{"formula": "Co3BeSi4", "sg": "R3m", "xc": "r²SCAN", "magnetization M [μB/atom]": 0.0}
{"formula": "Ru2VO6", "sg": "P4_2/mnm", "xc": "r²SCAN", "largest atomic magnetic moment [μB]": 0.78, "net magnetization [T]": 0.02, "abs((N_↑ − N_↓)/(N_↑ + N_↓)) at E_F [%]": 6}
{"formula": "Ti3NbN4", "sg": "Pm-3m", "xc": "linear response in r2SCAN", "electron-phonon coupling constant λ": 1.21}
{"formula": "Dy9S8F11", "sg": "Imm2", "case": "(010) surface, alternative termination", "xc": "r2SCAN+rVV10", "γ_surf [J m-2]": 0.7}
{"formula": "CoNi4Pd4", "sg": "I4/mmm", "xc": "r²SCAN", "V/N [Å^3/atom]": 13}
{"formula": "YZnAsO", "sg": "R-3m", "xc": "r2SCAN+rVV10", "formation enthalpy [eV/atom]": -2.1}
{"formula": "molybdenum trioxide", "sg": "Pc", "xc": "r2SCAN+U", "V/N [Å^3/atom]": 13, "expt.": "MoO3 (Pnma): volume 12.69 Å³/atom (diffraction)"}
{"formula": "Rb2PtC2", "sg": "P4_122", "xc": "r²SCAN", "formation enthalpy [eV/atom]": -0.1}
{"formula": "CaYB3O7", "sg": "Cmm2", "xc": "DD-r2SCANH with spin-orbit coupling", "calculated E_g [eV]": 9.0}
{"formula": "V3O3Cl2F", "sg": "I4/m", "xc": "r2SCAN+U", "calculated E_g [eV]": 0.6}
{"formula": "BiSbSeS3", "sg": "C2/m", "xc": "r2SCAN+rVV10", "formation enthalpy [eV/atom]": -0.3}
{"formula": "RbKZn3Te4", "sg": "Ima2", "case": "(100) surface", "xc": "r2SCAN+rVV10", "valence band maximum below the vacuum level [eV]": 3.0}
{"formula": "CuInP4", "sg": "F222", "case": "(100) surface", "xc": "r²SCAN", "γ_surf [J m-2]": 0.6}
{"formula": "Y4BiTiTe4", "sg": "I4/m", "xc": "r²SCAN", "V/N [Å^3/atom]": 29}
{"formula": "CsLi3Mg3Bi2Se2", "sg": "I-4m2", "case": "(001) surface", "xc": "r2SCAN+rVV10", "remark": "may be polar", "γ_surf [J m-2]": 0.7}
{"formula": "nitryl fluoride", "sg": "Cmcm", "case": "(112) surface", "xc": "r2SCAN+rVV10", "γ_surf [J m-2]": 0.1}
{"formula": "Tl2TiSi3O9", "sg": "P63/m", "case": "(10-10) surface", "xc": "r²SCAN", "γ_surf [J m-2]": 0.9}
{"formula": "Bi4Ta6Nb12O13", "sg": "P4/mmm", "xc": "PBEsol", "crystal density [g/cc]": 9.98, "decomposition energy (negative if stable) [meV/atom]": 65, "density of states at the Fermi level [per eV per atom]": 0.50}
{"formula": "Pb5Po2Te2", "sg": "P4/nmm", "xc": "r²SCAN", "bandwidth of hyperbolic dispersion [eV]": 0.00, "CIELAB chroma": 1, "CIE L*": 88, "a* (+ red, − green)": -1, "b*": -1, "lowest principal plasma energy [eV]": 1.74}
{"formula": "Pt3P3S3Cl", "sg": "Cc", "xc": "r²SCAN", "bulk modulus K [GPa]": 43}
{"formula": "LaCu2Be2C", "sg": "I4/mmm", "xc": "r²SCAN", "crystal density [g/cc]": 5.92, "decomposition energy (negative if stable) [meV/atom]": 139, "atomization energy per atom [eV/atom]": 4.59, "density of states at the Fermi level [per eV per atom]": 0.23}
{"formula": "LaScNb6O12", "sg": "P-31m", "case": "gap: own, wavelength: 1550, thickness: 500", "xc": "r2SCAN with independent particles and r2SCANh's gap", "spread in the absorption edge across light polarizations [eV]": 0.54, "α(1550 nm) [per μm]": 0.00, "photovoltaic efficiency limit for an absorber thickness of 500 nm [%]": 24.1, "ε_∞ (IPA)": 8.18}
{"formula": "LiSc2VB4N2", "sg": "R-3m", "xc": "r²SCAN", "crystal density [g/cc]": 3.69, "atomization energy per atom [eV/atom]": 5.75, "density of states at the Fermi level [per eV per atom]": 0.167}
{"formula": "tantalum oxytribromide", "sg": "P4_2/mnm", "xc": "r2SCAN+rVV10", "formation enthalpy [eV/atom]": -1.6}